Computed values

r2SCAN run on trigonal LiRaFeF6 [P312, #149], (11-20)-oriented surface, 5.3 Å film finished: surface formation energy = 0.4 J m⁻²
PBEsol run on orthorhombic Ga2BiSbO8 [Cmmm, #65], neutral Bi vacancy defect, 48-atom cell finished: calculated ε(lowest unoccupied) − ε(highest occupied) = 0.000 eV
optB88-vdW run on monoclinic RhTeCl [C2/m, #12], free-standing 2D crystal, 2 layers finished: calculated band-gap energy = 0.9 eV; vs experimental value: bulk RhTeCl (C2/m): band gap 0.7 eV (295 K, transmission EELS excitation onset)
SevenNet-0 (machine-learned potential) run on orthorhombic HfTi2N [Cmmm, #65], substitutional Cr impurity at the Ti site, 1 in 18 finished: substitutional energy = 1.1 eV
LDA run on Sr3Ca3Ga4P8 [C2] (remark: doubtful: it includes the strain energy of another functional's geometry) finished: formation enthalpy = -0.9 eV atom⁻¹
EAM (force field) run on monoclinic Co2Pt4CuAl [Cm, #8], (010)-oriented surface, 4.1 Å film finished: surface formation energy = 2.5 J m⁻²
HSE06 run on trigonal BaIrAlO6 [P312, #149], (11-20)-oriented surface, 5.1 Å film (remark: doubtful: it includes the strain energy of another functional's geometry) finished: surface formation energy = 0.5 J m⁻²
LDA run on tetragonal FePt4 [I4/m, #87] (remark: doubtful: it includes the strain energy of another functional's geometry) finished: formation enthalpy = -0.1 eV atom⁻¹